| Crystal | Space group | Case | Method | V/N [Å^3/atom] | experiment |
|---|---|---|---|---|---|
| WAs | Pnma, No. 62 | - | HSE06 | 16.1 | - |
| ordered NbSe0.5S0.5 | Pmm2, No. 25 | SL with (m, n) = (4, 4) | PET-OMat-S (machine-learned potential) | 17.0 | - |
| ordered Sn0.5Ge0.5S0.25Se0.75 | Pm, No. 6 | SL with (m, n) = (2, 2) | rev-vdW-DF2 | 25.0 | - |
| Ti2Ru3Sb2 | R3m, No. 160 | - | PBEsol | 16.5 | - |
| BaSrGaNbO6 | F-43m, No. 216 | SL with (m, n) = (1, 1) | HSE06 | 12.6 | - |
| ReSTe | F-43m | - | PBEsol | 21.0 | volume 21.11 Å³/atom (296 K, diffraction) |
| MnNiSe2 | P-4m2, No. 115 | - | optPBE-vdW | 19.5 | - |
| CdSnN2 | I-42d | - | r2SCAN | 15.7 | - |
| YZn2Ga2 | P4/nmm | - | PBEsol | 17.5 | - |
| ordered Ba0.5Sr0.5Zn2Bi2 | Pmmn, No. 59 | SL with (m, n) = (2, 2) | r2SCAN | 27.9 | - |
| Sc2NiPd | P4/mmm, No. 123 | SL with (m, n) = (4, 4) | PBEsol | 16.3 | - |
| ordered Ni2Al0.5Ga0.5SiGe2 | P1, No. 1 | SL with (m, n) = (2, 2) | PET-OMat-S (machine-learned potential) | 14.3 | - |
| PbSeS | P21212 | 2 + 2 superlattice | r2SCAN | 30.1 | - |
| ordered CuIn0.5Al0.5STe | P1, No. 1 | - | PET-MAD-S 1.6 (machine-learned potential) | 23.9 | - |
| RbBaP | F-43m, No. 216 | - | HSE06 | 39.2 | - |
| TaIr5 | C2/m, No. 12 | - | r2SCAN | 14.7 | - |